1. Ag3Al in Fm-3m: DFT (LDA) density of states within about 0.2 eV of the Fermi level 0.265 states/eV per atom, mean Fermi velocity 13.39 10⁵ m/s
2. alpha-Ti in P63/mmc, at 3 GPa: RPBE density of states within about 0.2 eV of the Fermi level 1.083 states/eV per atom, Drude plasma energy (mean over directions) 3.801 eV, Drude plasma energy (in the basal plane) 3.758 eV, Drude plasma energy (along c) 3.885 eV, resistivity times mean free path, ρλ (mean over directions) 11.81 10⁻¹⁶ Ω m², resistivity times mean free path, ρλ (in the basal plane) 12.81 10⁻¹⁶ Ω m²; vs expt.: Ti (P63/mmc) at ambient pressure: plasma energy = 2.52 eV (Drude fit by eye to infrared optical constants)
3. CsCl-type SrCd: DFT (LDA) density of states within about 0.2 eV of the Fermi level 0.697 states/eV per atom, mean Fermi velocity 5.654 10⁵ m/s
4. hexagonal rhenium diboride, +1% uniaxial strain along [0001]: DFT (r2SCAN) density of states within about 0.2 eV of the Fermi level 0.205 states/eV per atom, energy relative to the unstrained cell 2.914 meV/atom, uniaxial stress, positive in tension 10.27 GPa
5. hcp scandium in P63/mmc, at 4 GPa: DFT (r2SCAN) density of states within about 0.2 eV of the Fermi level 1.682 states/eV per atom, mean Fermi velocity 2.745 10⁵ m/s
6. PbTiSe3 in P4mm: DFT (PBE) density of states within about 0.2 eV of the Fermi level 0.125 states/eV per atom
7. Sb2GaP2As in I-4m2: DFT (PBEsol) density of states within about 0.2 eV of the Fermi level 0.241 states/eV per atom
8. cubic titanium(II) hydride: DFT (r2SCAN) density of states within about 0.2 eV of the Fermi level 0.542 states/eV per atom, mean Fermi velocity 2.007 10⁵ m/s, Drude plasma energy (mean over directions) 3.001 eV, resistivity times mean free path, ρλ (mean over directions) 10.72 10⁻¹⁶ Ω m²
9. C15 LaNi2 in Fd-3m: DFT (PBE) density of states within about 0.2 eV of the Fermi level 0.570 states/eV per atom
10. HfNbCN in P3m1: DFT (PBEsol) density of states within about 0.2 eV of the Fermi level 0.175 states/eV per atom, mean Fermi velocity 4.795 10⁵ m/s, shear modulus (Hill average) 165.7 GPa, Young's modulus (Hill average) 417.6 GPa, elastic constant C11 551.2 GPa, elastic constant C12 172.3 GPa
11. B19 WIr, +0.75% biaxial strain in the (001) plane: DFT (PBEsol) density of states within about 0.2 eV of the Fermi level 0.604 states/eV per atom, mean Fermi velocity 5.891 10⁵ m/s, Drude plasma energy (mean over directions) 6.626 eV, resistivity times mean free path, ρλ (mean over directions) 7.449 10⁻¹⁶ Ω m², energy relative to the unstrained cell 3.845 meV/atom, mean in-plane stress, positive in tension 5.557 GPa
12. Y2C in R-3m: DFT (PBE) density of states within about 0.2 eV of the Fermi level 0.922 states/eV per atom, mean Fermi velocity 2.185 10⁵ m/s, Drude plasma energy (mean over directions) 2.602 eV, Drude plasma energy (in the basal plane) 2.914 eV, Drude plasma energy (along c) 1.823 eV, resistivity times mean free path, ρλ (mean over directions) 17.70 10⁻¹⁶ Ω m²